First-principles data

crystal  space group  experimental value  method  bulk modulus [GPa]
CoMnVSc  No. 99  -  MACE-MPA-0 (machine-learned potential)  132
TaWS4  Cm  -  PBE+D3(BJ)  62
CuAu-ordered In0.5Ga0.5Sb  -  -  PET-OMAD-S (machine-learned potential)  43
AlGaIn2O6  No. 8  -  MACE-MPA-0 (machine-learned potential)  132
rocksalt ZrN  -  bulk modulus 216 GPa (single crystal, from measured single-crystal elastic constants)  PET-OMAD-S (machine-learned potential)  240
B3P2N  No. 36  -  MACE-MPA-0 (machine-learned potential)  155
ordered BaSn2.5Ge0.5  No. 38  -  PET-OMAD-S (machine-learned potential)  32
MgCdSSe  No. 25  -  PET-OMat-S (machine-learned potential)  49
Ge2SnSiO8  P-1  -  MACE-MPA-0 (machine-learned potential)  213
Ga4TeS3Se2  No. 1  -  MACE-MPA-0 (machine-learned potential)  31
BiSbTe3  No. 10  -  DFT-LDA  44
GaInCu2O4  No. 58  -  SevenNet-l3i5+D3(BJ) (machine-learned potential)  150